HSEsol run on rock-salt TlCl in Fm-3m finished: computed bandgap = 2.82 eV; vs observed: TlCl (Pm-3m): band gap = 3.2 eV (single crystal, luminescence excitation spectra)
PBE0 run on LiCu3Al4O8 in C2 finished: computed bandgap = 3.57 eV
HSE06@PBE run on Ga3AlN4 in P-43m, under uniaxial strain of +1% in the [111] direction, other dimensions fixed finished: computed bandgap = 3.54 eV; vs observed: Ga3AlN4 (alloy, P63mc): band gap = 3.95 eV (film, 106 nm, 300 K, spectroscopic ellipsometry)
revPBE run on cubic LaAlO3 in Pm-3m, biaxially strained by +1% in the (001) plane finished: computed bandgap = 3.37 eV; vs observed: unstrained LaAlO3 (amorphous): band gap = 5.6 eV
optB88-vdW run on Cs2GeCl3I3 in R3m, fixed Cs2SnCl3I3 cell finished: computed bandgap = 0.35 eV
LDA run on V5B2Si T2 phase, biaxially strained by +1.6% in the (100) plane finished: computed bandgap = 0.00 eV
HSE06@PBE run on ZrSe2 in P4_2/nmc finished: computed bandgap = 1.33 eV; vs observed: ZrSe2 (P-3m1): band gap = 1.18 eV
HSE06@PBE run on Mo3S5Te, 2D slab, biaxial strain ε∥ = +1% finished: computed bandgap = 2.08 eV
PBEsol run on PbGeSi6 in P3m1 finished: computed bandgap = 0.00 eV
PBEsol run on In4Al2N3As3 in Pmm2, biaxially strained by -3% in the (001) plane finished: computed bandgap = 0.00 eV
HSE06 run on HfSnS2Se2 in Pm finished: computed bandgap = 0.00 eV
PBE run on Sr5SnO6, sheet finished: computed bandgap = 0.74 eV